Simulation summary

When orthorhombic HfGeSiN4 (space group I212121) is calculated with MACE-MPA-0 (machine-learned potential) (remark: doubtful: it relaxed to a cell whose proportions differ from the given one's by over 8%), the cell volume per atom is 11.7 A^3/atom. We ran PET-OMAD-S (machine-learned potential) on HfTi3N4 (space group Pm-3m) and found that its cell volume per atom is 9.9 A^3/atom. We ran r2SCAN on orthorhombic SnGeHf2O8 (space group Imm2) and found that its cell volume per atom is 11.7 A^3/atom. When RuPt (space group P-6m2) is calculated with PBEsol, the cell volume per atom is 14.2 A^3/atom. When hexagonal AlGa2B3N3As3 (space group P-62m) is calculated with PBEsol+D3(BJ), the cell volume per atom is 15.0 A^3/atom. We ran PBE+D3(BJ) on MoSTe (space group P3m1) and found that its cell volume per atom is 20.3 A^3/atom. We ran MACE-MPA-0+D3(BJ) (machine-learned potential) on wurtzite MgO (space group P63mc) and found that its cell volume per atom is 11.8 A^3/atom. When MgO (Fm-3m) is measured, the volume is 9.35 Å³/atom (300 K, diffraction). We ran SevenNet-0 (machine-learned potential) on AlGa3O6 (space group Cm) and found that its cell volume per atom is 10.6 A^3/atom. We ran PBEsol on delta-CsPbI3 (space group Pnma) and found that its cell volume per atom is 43.8 A^3/atom. Measurements on it find a volume of 47.46 Å³/atom (295 K, diffraction). When monoclinic MgCd2C3N6 (space group C2/m) is calculated with PBEsol, the cell volume per atom is 12.3 A^3/atom. We ran PBE on orthorhombic YNiRh4 (space group Cmmm) and found that its cell volume per atom is 16.5 A^3/atom. We ran MACE-MPA-0 (machine-learned potential) on MnP-type IrSi (space group Pnma) and found that its cell volume per atom is 14.4 A^3/atom. Experiment gives it a volume of 13.99 Å³/atom (diffraction). When monoclinic GaAl3B2N6 (space group Cm) is calculated with PBE, the cell volume per atom is 9.1 A^3/atom. We ran PBEsol on rhombohedral AlIn3Sb3N (space group R3m) and found that its cell volume per atom is 27.5 A^3/atom. We ran PET-MAD-S 1.6 (machine-learned potential) on monoclinic LiCuIn2F8 (space group C2/m) (remark: doubtful) and found that its cell volume per atom is 12.9 A^3/atom. We ran LDA on Sn3GeO8 (space group I-42m) and found that its cell volume per atom is 10.6 A^3/atom.